Relaxed structures from a DFT study of La on Zr's site in ZrO2 (P42/nmc)

They can include metastable forms and reference structures, such as a clean host or a free molecule. Learned potentials proposed many of the starting structures, and made any amorphous part.

A periodic cell (LaO40Zr19, charge +1), relaxed in r2SCAN with forces of up to 0.27 eV/Å left:
60
Lattice="3.6008 7.2017 -5.2272 3.6008 7.2017 5.2272 7.2017 -3.6008 -5.2272" pbc="T T T"
O 9.87 2.431 -8.149
O 8.174 4.509 -7.649
Zr 6.292 4.538 -6.562
Zr 9.793 4.613 -6.421
O 6.403 2.69 -5.572
O 9.822 2.775 -5.558
O 6.097 6.398 -5.464
O 13.767 9.916 -5.522
O 9.889 6.4 -5.445
O 4.641 4.351 -5.056
O 8.042 8.152 -5.07
O 8.144 1.008 -5.046
O 8.046 4.629 -5.049
O 11.673 8.189 -5.04
Zr 8.094 2.817 -4
Zr 8.137 -0.626 -3.895
Zr 4.496 2.603 -3.914
Zr 4.516 5.984 -3.91
Zr 8.125 6.416 -3.93
Zr 11.728 6.377 -3.934
O 4.277 8.078 -3.943
Zr 8.148 9.921 -3.941
Zr 11.723 9.914 -3.92
O 6.32 2.657 -2.924
O 9.874 2.739 -2.932
O 9.894 6.139 -2.895
O 6.332 6.198 -2.881
O 6.346 10.006 -2.867
O 9.931 10.079 -2.926
O 6.316 -0.805 -2.821
O 2.704 2.663 -2.833
O 4.309 8.017 -2.478
O 8.323 8.113 -2.543
O 4.531 0.937 -2.418
O 8.138 0.942 -2.399
O 4.514 4.416 -2.394
O 8.062 4.44 -2.426
O 11.633 8.018 -2.428
O 8.119 11.811 -2.395
Zr 2.784 0.903 -1.379
Zr 6.328 0.957 -1.354
Zr 9.841 4.467 -1.428
Zr 2.656 4.497 -1.307
Zr 6.307 4.48 -1.348
Zr 9.959 8.046 -1.278
La 6.354 8.078 -1.283
Zr 6.344 11.731 -1.325
O 2.399 2.588 -0.259
O 6.233 2.746 -0.273
O 10.134 6.218 -0.265
O 6.264 6.068 -0.088
O 6.287 10.064 -0.104
O 8.244 4.449 0.173
O 4.243 4.468 0.233
O 8.259 8.012 0.245
O 4.407 8.123 0.297
Zr 8.154 6.2 1.316
Zr 4.526 6.284 1.334
O 6.387 6.303 2.392
O 4.527 7.998 2.991

A periodic cell (LaO40Zr19, charge +1), relaxed in r2SCAN with forces of up to 0.43 eV/Å left:
60
Lattice="3.6008 7.2017 -5.2272 3.6008 7.2017 5.2272 7.2017 -3.6008 -5.2272" pbc="T T T"
O 9.878 2.588 -8.118
O 8.186 4.558 -7.627
Zr 6.316 4.484 -6.539
Zr 9.906 4.489 -6.478
O 6.296 2.661 -5.529
O 9.839 2.698 -5.473
O 6.361 6.302 -5.54
O 9.885 6.31 -5.445
O 13.532 9.973 -5.44
O 8.12 0.861 -4.998
O 4.589 4.52 -5.004
O 8.075 4.48 -5.016
O 8.091 8.078 -5.007
O 11.638 8.177 -4.973
Zr 8.132 2.664 -3.989
Zr 4.504 6.324 -3.951
Zr 8.132 6.273 -3.968
Zr 11.703 10.001 -3.955
Zr 8.179 -0.905 -3.894
Zr 4.43 2.716 -3.923
Zr 11.693 6.397 -3.912
Zr 8.159 9.797 -3.892
Zr 4.661 -0.898 -3.789
O 6.33 2.684 -2.927
O 6.327 6.179 -2.892
O 9.944 10.102 -2.916
O 6.39 -0.799 -2.789
O 2.641 2.645 -2.797
O 9.84 2.71 -2.813
O 9.915 6.215 -2.821
O 6.354 9.946 -2.822
O 8.148 4.467 -2.452
O 4.337 8.057 -2.478
O 8.297 8.145 -2.51
O 4.553 0.952 -2.356
O 4.471 4.387 -2.432
O 11.645 8.099 -2.385
O 8.109 11.818 -2.362
O 8.148 0.921 -2.348
Zr 6.36 4.297 -1.55
Zr 2.664 4.528 -1.375
Zr 2.764 0.944 -1.271
Zr 6.349 0.883 -1.304
Zr 9.88 4.537 -1.32
La 6.288 8.031 -1.269
Zr 9.928 8.037 -1.256
Zr 6.335 11.753 -1.285
O 6.241 2.709 -0.273
O 2.879 2.798 -0.199
O 5.454 5.696 -0.211
O 9.966 6.259 -0.173
O 6.308 10.064 -0.088
O 4.464 4.617 0.159
O 8.002 4.619 0.157
O 1.087 0.939 0.267
O 8.13 8.015 0.276
O 4.418 8.147 0.34
Zr 4.45 6.434 1.532
O 6.372 6.398 2.26
O 4.501 8.016 2.956

A periodic cell (LaO96Zr47, charge +1), relaxed in r2SCAN with forces of up to 0.11 eV/Å left:
144
Lattice="0 -7.2017 10.4544 7.2017 -10.8025 0 7.2017 10.8025 0" pbc="T T T"
O 8.06 -6.123 0.224
O 8.092 -2.666 0.24
O 4.385 0.909 0.188
O 8.083 7.905 0.229
O 4.598 -6.355 0.268
O 11.779 -2.663 0.284
O 4.39 -2.635 0.261
O 8.099 0.901 0.259
O 11.771 0.892 0.251
O 4.382 4.428 0.268
O 8.101 4.466 0.262
O 7.909 -9.91 1.254
Zr 8.092 -7.8 1.337
Zr 4.508 -4.491 1.279
Zr 11.699 -4.516 1.299
Zr 8.119 -4.383 1.349
Zr 0.895 -1.213 1.34
Zr 4.558 -0.871 1.303
Zr 8.135 -0.891 1.321
Zr 11.706 -0.906 1.338
Zr 4.568 2.677 1.333
Zr 8.136 2.684 1.326
Zr 11.722 2.694 1.328
Zr 8.108 6.178 1.373
O 9.931 -7.996 2.327
O 2.705 -4.495 2.348
O 6.323 -4.523 2.334
O 2.744 -1.029 2.328
O 6.339 -1.026 2.324
O 6.353 2.812 2.349
O 6.275 -8.025 2.393
O 9.895 -4.538 2.362
O 13.469 -1.057 2.364
O 9.912 -0.912 2.376
O 9.922 2.677 2.357
O 6.316 6.286 2.353
O 7.926 -9.954 2.718
O 4.729 0.9 2.722
O 4.475 -6.259 2.87
O 8.105 -6.304 2.889
O 4.535 -2.773 2.89
O 11.668 -2.781 2.892
O 0.911 -2.726 2.899
O 8.141 -2.728 2.882
O 8.104 0.891 2.861
O 11.691 0.877 2.869
O 4.53 4.529 2.895
O 8.145 4.519 2.929
Zr 6.275 -6.279 3.926
Zr 9.942 -6.286 3.917
Zr 2.755 -2.719 3.911
Zr 6.322 -2.692 3.929
Zr 13.476 -2.703 3.942
La 2.759 0.893 3.924
Zr 6.158 -9.884 4.019
Zr 2.733 -6.272 3.962
Zr 9.916 -2.707 3.955
Zr 6.361 0.912 3.966
Zr 9.885 0.91 3.952
Zr 6.311 4.511 3.956
O 6.383 -0.887 4.948
O 6.213 -11.7 4.969
O 6.215 -8.089 4.979
O 2.697 -4.463 4.994
O 6.307 -4.489 4.958
O 9.896 -4.527 4.99
O 13.487 -4.503 4.976
O 9.911 -0.9 4.972
O 6.355 2.698 4.972
O 9.922 2.717 4.96
O 9.899 -7.939 5.133
O 2.688 -1.079 5.144
O 4.48 -9.898 5.491
O 7.987 -9.904 5.471
O 4.49 -6.267 5.474
O 7.989 -6.298 5.505
O 11.783 -6.299 5.497
O 0.762 -2.709 5.524
O 4.609 -2.688 5.5
O 8.123 -2.705 5.506
O 11.676 -2.711 5.502
O 4.6 0.89 5.545
O 8.158 0.918 5.503
O 8.11 4.521 5.598
Zr 4.504 -8.071 6.527
Zr 8.111 -8.093 6.541
Zr 4.514 -4.475 6.521
Zr 8.092 -4.506 6.523
Zr 11.687 -4.507 6.526
Zr 8.094 -0.9 6.539
Zr 8.103 -11.722 6.552
Zr 11.665 -8.088 6.56
Zr 0.873 -4.466 6.588
Zr 4.468 -0.916 6.588
Zr 11.689 -0.915 6.552
Zr 8.082 2.702 6.58
O 6.287 -11.716 7.587
O 6.3 -8.106 7.578
O 9.88 -8.149 7.645
O 2.708 -8.043 7.576
O 2.721 -4.531 7.584
O 6.305 -4.475 7.586
O 9.885 -4.49 7.586
O 13.457 -4.524 7.604
O 6.303 -0.9 7.585
O 9.885 -0.878 7.589
O 6.27 2.742 7.592
O 9.879 -11.679 7.657
O 4.55 -6.302 8.046
O 8.096 -13.528 8.111
O 4.474 -9.881 8.096
O 8.082 -9.912 8.101
O 8.103 -6.308 8.104
O 11.632 -6.319 8.083
O 4.471 -2.694 8.111
O 8.092 -2.683 8.12
O 11.691 -2.688 8.104
O 4.498 0.896 8.136
O 8.087 0.935 8.104
O 0.872 -6.292 8.312
Zr 6.276 -9.88 9.115
Zr 9.888 -9.895 9.149
Zr 2.779 -6.302 9.077
Zr 6.312 -6.302 9.132
Zr 13.393 -6.312 9.116
Zr 6.285 -2.721 9.135
Zr 9.895 -2.72 9.132
Zr 6.281 -13.484 9.164
Zr 2.685 -9.914 9.161
Zr 9.867 -6.308 9.174
Zr 2.681 -2.702 9.188
Zr 6.291 0.873 9.168
O 6.481 -15.341 10.205
O 9.964 -11.668 10.224
O 6.19 -11.641 10.172
O 2.422 -8.051 10.176
O 6.256 -8.076 10.188
O 9.916 -8.09 10.232
O 2.398 -4.557 10.176
O 6.262 -4.523 10.201
O 9.925 -4.512 10.205
O 6.19 -0.96 10.186
O 9.997 -0.948 10.18
O 6.497 2.722 10.194

A periodic cell (LaO40Zr19, charge +1), relaxed in HSE06 with forces of up to 0.26 eV/Å left:
60
Lattice="3.6008 7.2017 -5.2272 3.6008 7.2017 5.2272 7.2017 -3.6008 -5.2272" pbc="T T T"
O 9.866 2.407 -8.171
O 8.173 4.518 -7.633
Zr 6.291 4.537 -6.559
Zr 9.788 4.616 -6.415
O 6.411 2.693 -5.588
O 9.812 2.778 -5.579
O 6.102 6.393 -5.473
O 9.888 6.403 -5.455
O 13.767 9.906 -5.539
O 8.036 8.153 -5.053
O 8.143 1.01 -5.035
O 4.649 4.35 -5.038
O 8.057 4.631 -5.041
O 11.66 8.19 -5.027
Zr 8.096 2.82 -4.004
Zr 8.139 -0.623 -3.899
Zr 4.493 2.607 -3.902
Zr 4.517 5.985 -3.91
Zr 8.134 6.42 -3.928
Zr 11.731 6.38 -3.935
O 4.282 8.078 -3.925
Zr 8.148 9.92 -3.941
Zr 11.721 9.914 -3.92
O 6.322 2.656 -2.941
O 9.877 2.745 -2.948
O 9.902 6.132 -2.907
O 6.339 6.193 -2.889
O 6.347 10.004 -2.875
O 9.93 10.097 -2.945
O 6.316 -0.799 -2.831
O 2.703 2.66 -2.841
O 4.302 8.002 -2.494
O 8.332 8.108 -2.531
O 4.534 0.95 -2.406
O 8.137 0.928 -2.394
O 4.514 4.428 -2.385
O 8.067 4.426 -2.416
O 11.631 8.012 -2.414
O 8.119 11.811 -2.379
Zr 2.787 0.902 -1.379
Zr 6.327 0.956 -1.361
Zr 6.313 4.479 -1.357
Zr 9.842 4.467 -1.43
Zr 2.655 4.503 -1.311
Zr 9.961 8.047 -1.272
La 6.348 8.078 -1.285
Zr 6.339 11.727 -1.326
O 2.396 2.596 -0.27
O 6.223 2.746 -0.295
O 10.125 6.223 -0.272
O 6.26 6.059 -0.097
O 6.285 10.071 -0.109
O 4.231 4.471 0.249
O 8.252 4.45 0.192
O 8.246 8.019 0.254
O 4.412 8.121 0.312
Zr 8.155 6.201 1.322
Zr 4.532 6.279 1.343
O 6.387 6.305 2.386
O 4.527 7.995 3.014

A periodic cell (LaO40Zr19, charge +1), relaxed in DD-RSH-CAM with forces of up to 0.14 eV/Å left:
60
Lattice="3.6008 7.2017 -5.2272 3.6008 7.2017 5.2272 7.2017 -3.6008 -5.2272" pbc="T T T"
O 9.86 2.392 -8.186
O 8.178 4.527 -7.623
Zr 6.29 4.538 -6.559
Zr 9.783 4.621 -6.409
O 6.425 2.695 -5.609
O 9.8 2.781 -5.597
O 6.105 6.391 -5.484
O 9.88 6.409 -5.464
O 13.766 9.9 -5.55
O 8.139 1.009 -5.021
O 4.661 4.345 -5.024
O 8.067 4.637 -5.027
O 8.028 8.157 -5.041
O 11.647 8.193 -5.017
Zr 8.099 2.826 -4.011
Zr 8.143 -0.625 -3.897
Zr 4.488 2.603 -3.902
Zr 4.518 5.98 -3.909
Zr 8.137 6.43 -3.925
Zr 11.729 6.387 -3.933
O 4.29 8.076 -3.903
Zr 8.148 9.923 -3.944
Zr 11.722 9.913 -3.926
O 6.322 2.655 -2.957
O 9.879 2.747 -2.964
O 9.932 10.112 -2.969
O 2.7 2.652 -2.85
O 9.901 6.117 -2.92
O 6.342 6.19 -2.894
O 6.351 10 -2.882
O 6.314 -0.79 -2.841
O 4.294 7.993 -2.491
O 8.341 8.107 -2.521
O 8.143 0.92 -2.382
O 4.533 0.958 -2.39
O 4.512 4.429 -2.375
O 8.067 4.417 -2.404
O 11.622 8.008 -2.4
O 8.12 11.817 -2.368
Zr 2.786 0.903 -1.373
Zr 6.331 0.958 -1.366
Zr 6.312 4.48 -1.366
Zr 9.845 4.463 -1.432
Zr 2.648 4.506 -1.309
Zr 9.959 8.043 -1.262
La 6.353 8.08 -1.287
Zr 6.345 11.726 -1.33
O 2.391 2.594 -0.278
O 6.211 2.752 -0.314
O 10.126 6.221 -0.281
O 6.261 6.054 -0.107
O 6.276 10.078 -0.119
O 8.26 4.445 0.203
O 4.217 4.475 0.265
O 8.241 8.019 0.269
O 4.418 8.123 0.325
Zr 8.161 6.194 1.319
Zr 4.538 6.278 1.347
O 6.394 6.314 2.374
O 4.53 7.987 3.033
